DFT results

| formula | symmetry | system | theory | remark | computed energy band gap [eV] | expt. |
|---|---|---|---|---|---|---|
| RbFeMo2O8 | P-3 | (10-10) surface, 4.9 Å film | HSEsol | not the ground state | 3.24 | - |
| CdGa4Sb4S | R3m | - | HSE06 | - | 0.76 | - |
| K3BP2 | C2/c | (110) surface, 18.5 Å film | HISS | - | 2.18 | - |
| Y2CrMnO6 (010) | P21/c | 8.5 Å slab | PBEsol | not the ground state | 0.43 | - |
| ScCoBN (100) | P4/nmm | 8.2 Å slab | LDA | - | 0.00 | - |
| MnCo5Ga2 (100) | I4/mmm | 6.0 Å slab | HSE06 | - | 0.00 | - |
| Ba2HfSe4 (100) | I4/mmm | 12.8 Å slab | HSE06 | - | 1.41 | - |
| TiNb2Ru3 | P-3m1 | - | HSE12 | - | 0.00 | - |
| Ni8Al | I4/mmm | - | HSE06 | - | 0.00 | - |
| MgPb2SSe2 (010) | Imm2 | 8.8 Å slab | HISS | - | 1.40 | - |
| K4In4AsP3 | P1 | - | HSE06 | - | 1.06 | - |
| Pb3Sn2Se5 (11-20) | R-3m | 6.4 Å slab | HSE06 | - | 0.23 | - |
| Pt2ZnGa2 (100) | P4/mbm | 6.9 Å slab | HSE06 | - | 0.00 | - |
| Y2CN2O2 (11-20) | P-3m1 | 9.2 Å slab | HSE12 | - | 4.39 | - |
| Al4HfZr2C6 | R-3m | - | HSEsol | - | 0.00 | - |
| ZrNiGa | P-62m | (10-10) surface, 5.9 Å film | HSE06 | - | 0.00 | - |
| SrPtIn4 | Cmcm | (110) surface, 13.2 Å film | HSE06 | - | 0.00 | - |
| Nb6AlGa | Pm-3 | - | HSE06 | - | 0.00 | - |
| Ga2Al3As2Sb3 (11-20) | R3m | 6.3 Å slab | HSE06 | - | 0.68 | - |
| PtPdZn4 | - | (100) slab, ≈8-Å-thick layer with the outermost Zn substituted by Cd, indices in the ordered crystal's lattice basis | HSE06 | - | 0.00 | - |
| Pt3PdNi2Si6 | Pmm2 | - | SOGGA | - | 0.00 | - |
| InVSe2 | P-6m2 | - | HSE06 | - | 0.00 | - |
| Sc6Cu5Zn (010) | Cmmm | 13.7 Å slab | HSE06 | - | 0.00 | - |
| IrAlF6 | R-3 | - | HISS | - | 5.77 | - |
| RuSbP | Pmn21 | (010) surface, 11.1 Å film | PBEsol | - | 0.00 | - |
| K2TlPO4 | Imm2 | (100) surface, 14.2 Å film | LDA | - | 2.17 | - |
| Y2Ni2Sn | P4/mbm | (100) surface, 7.3 Å film | PBEsol | - | 0.00 | - |
| SnGe | P63mc | - | LDA | - | 0.00 | - |
| lead hafnate (11-20) | R-3 | 11.3 Å slab | HSE06 | - | 4.44 | bulk PbHfO3 (perovskite, Pbam): band gap = 3.4 eV (optical measurement) |
| CdZn2S3 (010) | Cc | 17.6 Å slab | HSE06 | - | 3.00 | - |
| TiWO3 | C2/m | (100) surface, 5.2 Å film | HSE06 | - | 0.00 | - |
| SrLaCu2As2 (11-20) | P-3m1 | 8.3 Å slab | r2SCAN+SOC | - | 0.00 | - |